{"formula": "hexagonal CsF3Mn", "xc": "HSE06", "calculated direct band gap [eV]": 5.69}
{"formula": "Lu4Zr3O12", "sg": "P1", "xc": "r2SCAN", "calculated direct band gap [eV]": 4.77}
{"formula": "AsBiSe3", "sg": "R3m, rhombohedral", "xc": "HSE06", "calculated direct band gap [eV]": 0.77, "calculated E_gap with SO coupling [eV]": 0.47, "calculated SOC-corrected minimum direct gap [eV]": 0.47}
{"formula": "ordered Cd0.8Zn0.2Te", "sg": "R3m, rhombohedral", "measured": "Cd0.8Zn0.2Te (alloy, F-43m): optical gap = 1.57 eV (300 K, transmission cut-on energy, optical transmission); Cd0.8Zn0.2Te (alloy, F-43m): band gap = 1.57 eV (300 K, optical transmission cut-on)", "xc": "GW (G0W0@r2SCAN)", "calculated direct band gap [eV]": 1.78, "quasiparticle weight at the valence band maximum": 0.78, "quasiparticle residue at the bottom of the conduction band": 0.80, "calculated E_gap with SO coupling [eV]": 1.52, "calculated SOC-corrected minimum direct gap [eV]": 1.52}
{"formula": "IrF3", "sg": "R-3c", "xc": "HSE06", "calculated direct band gap [eV]": 3.35, "calculated E_gap with SO coupling [eV]": 3.11, "calculated SOC-corrected minimum direct gap [eV]": 3.18}
{"formula": "Ba5Bi2OTe", "sg": "P4/mmm", "xc": "HSE06", "calculated direct band gap [eV]": 0.96, "calculated E_gap with SO coupling [eV]": 0.38, "calculated SOC-corrected minimum direct gap [eV]": 0.38}
{"formula": "B3Br3S3", "sg": "P2_1/c, monoclinic", "xc": "HSE06", "calculated direct band gap [eV]": 4.48, "calculated E_gap with SO coupling [eV]": 4.36}
{"formula": "Br2Hg", "sg": "Cmc2_1, orthorhombic", "measured": "band gap = 3.6 eV (diffuse reflectance), band gap = 3.5 eV (end member of Hg(Br,I)2 series)", "xc": "HSE06", "calculated direct band gap [eV]": 3.33, "calculated E_gap with SO coupling [eV]": 3.25, "calculated SOC-corrected minimum direct gap [eV]": 3.26}
{"formula": "BaNaP", "sg": "P-62m, hexagonal", "xc": "HSE06", "calculated direct band gap [eV]": 1.55, "calculated E_gap with SO coupling [eV]": 1.55}
{"formula": "C12H12BBrCdN8", "sg": "P4/n, tetragonal", "xc": "r2SCAN+rVV10", "calculated direct band gap [eV]": 4.72}
{"formula": "Ag3O4P", "sg": "Pmn2_1, orthorhombic", "xc": "HSE06", "calculated direct band gap [eV]": 2.40, "calculated E_gap with SO coupling [eV]": 1.78}
{"formula": "Na2O6PbTe", "sg": "Pnn2, orthorhombic", "xc": "HSE06", "calculated direct band gap [eV]": 2.63, "calculated E_gap with SO coupling [eV]": 2.64, "calculated SOC-corrected minimum direct gap [eV]": 2.64}
{"formula": "C15H17ClO", "sg": "P2_1, monoclinic", "xc": "HSE06", "calculated direct band gap [eV]": 3.77, "calculated E_gap with SO coupling [eV]": 3.77}
{"formula": "Na2LiBN2", "sg": "C2/m", "xc": "HSE06", "calculated direct band gap [eV]": 3.30, "calculated E_gap with SO coupling [eV]": 3.10}
{"formula": "C4H4ClNOS", "sg": "P2_1/c, monoclinic", "xc": "HSE06", "calculated direct band gap [eV]": 4.30, "calculated E_gap with SO coupling [eV]": 4.16}
{"formula": "AsBaCu", "sg": "P2_13, cubic", "xc": "HSE06", "calculated direct band gap [eV]": 1.70, "calculated E_gap with SO coupling [eV]": 1.37}